Computed values

LiTlBr4 (space group I-4) was studied in r2SCAN+rVV10, where its V/N equals 31.4 Å³/atom.

Within r2SCAN, Ca2Cu2Te3 (space group Pnma) is found to have a V/N of 26.4 Å³/atom.

Within HSE06, SrBPO5 (space group P31) is found to have a V/N of 11.7 Å³/atom. In experiments on SrBPO5 (P3121), the volume is 11.54 Å³/atom (diffraction).

Ta2NbO8 (space group C2) was studied in r2SCAN, where its V/N equals 13.3 Å³/atom.

Within r2SCAN, Zn2TeS (space group Cm) is found to have a V/N of 23.8 Å³/atom.

Hg4SiO4 (space group I41/a) was studied in r2SCAN+rVV10, where its V/N equals 17.2 Å³/atom.

CaCuSnS2 (space group Pm) (spin polarization neglected) was studied in r2SCAN, where its V/N equals 21.6 Å³/atom.

AlHfVO6 (space group C2) was studied in r2SCAN, where its V/N equals 11.4 Å³/atom.

Within r2SCAN, Y3B (space group Cmcm) is found to have a V/N of 25.8 Å³/atom.

ZnSnO (space group Pm) was studied in r2SCAN+rVV10, where its V/N equals 20.0 Å³/atom.

Ca5Si2 (space group Pbam) was studied in r2SCAN, where its V/N equals 29.9 Å³/atom.

ScGa3O6 (space group R-3m) was studied in r2SCAN, where its V/N equals 10.6 Å³/atom.